Calculated properties

With SevenNet-0+D3(BJ) (machine-learned potential), we obtain for SbScSe₂Te (R3m, No. 160) (remark: doubtful: it relaxed to a cell whose proportions differ from the given one's by over 8%; without LO-TO splitting) a highest optical phonon frequency at Γ of 240 cm⁻¹.
With DFT (r2SCAN), we obtain for ZrPd3Si2Ge2 (Pm) a volume per atom of 16.6 Å^3/atom.
With GFN1-xTB (tight binding), we obtain for InGaAlAs₃ (P3m1, No. 156) a compression modulus of 60 GPa.
With DFT-LDA, we obtain for ScAlO₃ (R3c, No. 161) (+0.8% biaxial strain in the (0001) plane) a volume per atom of 9.6 Å^3/atom. Measurements on unstrained ScAlO3 (Pnma) find a volume of 9.30 Å³/atom (diffraction).
With DFT (PBE), we obtain for Bi₂TaSbO₈ (Cm, No. 8) (remark: doubtful: it includes the strain energy of another functional's geometry) a formation energy per atom of -1.78 eV/atom.
Calculations on trigonal Te with optB88-vdW (remark: without LO-TO splitting) yield a highest optical phonon frequency at Γ of 127 cm⁻¹. Measurements on Te (P3121) find a highest zone-centre phonon of 140 cm⁻¹ (trigonal, 300 K, Raman scattering).
With DFT (PBEsol), we obtain for KBr (F-43m, No. 216) a low-frequency dielectric constant of 3.5. In the lab, KBr (Fm-3m) shows a static permittivity of 4.9.
With DFT (PBEsol), we obtain for AsGa2AlP4 (P-4m2) a formation energy per atom of -0.15 eV/atom.
Calculations on 2H-SiC (-1.2% uniaxial strain along [1-100]) with GLLB-SC yield a calculated direct band gap of 5.449 eV. Experimentally, unstrained SiC (cubic, F-43m) has a smallest direct gap of 6.0 eV (300 K).
Calculations on InNaO (P4/mmm, No. 123) with SevenNet-0 (machine-learned potential) yield an elastic tensor component C44 of 21.32 GPa, a ν_VRH of 0.250, a longitudinal sound velocity v_l (polycrystalline) of 3.982 km/s, a v_t (polycrystal) of 2.300 km/s and a Debye temperature Θ_D from the average sound velocity of 293.4 K.
Calculations on Ga₆AlN₃As₄ (R3m, No. 160) (+2% biaxial strain in the (0001) plane) with PBE+D3(BJ) yield a calculated VBM–CBM gap of 0.00 eV.
Calculations on KLaNb₂O₆ (P4/mmm, No. 123) with MACE-MPA-0 (machine-learned potential) yield a lowest zone-centre optic mode frequency (negative when imaginary) of -51.54 cm⁻¹.
Calculations on In₂GaAsSb₂ (Imm2, No. 44) (+1.2% biaxial strain in the (010) plane) with DFT (r2SCAN) yield an energy difference ΔE with respect to the unstrained lattice of 2.707 meV atom⁻¹ and a ⟨σ_∥⟩ (tension positive) of 1.187 GPa.
With revPBE+D3, we obtain for Mg₃ZnO₄ (C2/m, No. 12) (remark: doubtful: it includes the strain energy of another functional's geometry) a formation energy per atom of -2.33 eV/atom.
Calculations on AgSbS₂ (R-3, No. 148) (on the lattice of AgAsS2) with DFT (PBEsol) yield a mean nearest-neighbor separation of 2.489 angstrom and an average of the 3 shortest interatomic distances from the Sb site of 2.504 angstrom.
With MACE-MPA-0+D3(BJ) (machine-learned potential), we obtain for HfSnGe₂O₈ (Cmm2, No. 35) a compression modulus of 195 GPa.
Calculations on NbSSe (P3m1) (+0.8% biaxial strain in the (0001) plane) with PBE+D3(BJ) yield an energy difference ΔE with respect to the unstrained lattice of 1.374 meV atom⁻¹ and a ⟨σ_∥⟩ (tension positive) of 1.718 GPa.
Calculations on BaCaTi₂O₆ (Imm2, No. 44) (-3% uniaxial strain along [100]) with DFT (PBE) yield a volume per atom of 12.5 Å^3/atom.
With HSE06@PBE, we obtain for InGa7Se8 (P3m1) a calculated VBM–CBM gap of 1.33 eV.
With PET-OMat-S (machine-learned potential), we obtain for NdLaAl₂Si₂ (Imm2, No. 44) a lowest zone-centre optic mode frequency (negative when imaginary) of 99.97 cm⁻¹.
With DFT (PBEsol), we obtain for NaH (Fm-3m, No. 225) a calculated direct band gap of 4.514 eV.
Calculations on Li₂GeWO₆ (R-3, No. 148) with GW (G0W0@PBEsol) yield a calculated direct band gap of 4.491 eV.
Calculations on Fe₂RhPd₃Ni₂ (Pmmm, No. 47) with DFT (PBEsol) yield a magnetic moment per atom of 1.17 μB/atom.
With DFT (PBE), we obtain for Mo₃Si (Fm-3m, No. 225) a D(E) averaged from about 0.2 eV below to about 0.2 eV above E_F of 0.716 states/eV per atom and a Fermi-surface average of v_F of 4.515 10⁵ m/s.
With GFN1-xTB (tight binding), we obtain for Cu₂ClBr (Amm2, No. 38) (remark: doubtful: it relaxed to a cell whose proportions differ from the given one's by over 8%) a volume per atom of 18.9 Å^3/atom.
With MACE-MPA-0 (machine-learned potential), we obtain for HfVCrN₃ (P3m1, No. 156) (at 4.5 GPa) a volume per atom of 9.4 Å^3/atom.
Calculations on Fe₂NiNO (I4mm, No. 107) with DFT (PBE) yield a magnetic moment per atom of 1.38 μB/atom.
With DFT (r2SCAN), we obtain for Sr₂HfTiO₆ (Pmm2, No. 25) (+1.5% biaxial strain in the (001) plane) a largest Sr–ligand distance in the first coordination shell of 2.987 angstrom and an ε_⊥ (normal to the (001) plane) of -0.910 %.
With GLLB-SC, we obtain for InGaSe2 (P3m1) a calculated VBM–CBM gap of 1.17 eV.
Calculations on normal spinel Mg₂SnO₄ with optB88-vdW yield a volume per atom of 11.8 Å^3/atom.
With DFT (PBE), we obtain for Ba₂PbSn₃O₉ (P4/mmm, No. 123) (+2% uniaxial strain along [100]) a CBM effective mass of 0.18 m_e.
Calculations on Ba₂RuTiO₆ (P4/mmm, No. 123) with DFT (r2SCAN) yield a D(E) averaged from about 0.2 eV below to about 0.2 eV above E_F of 0.144 states/eV per atom.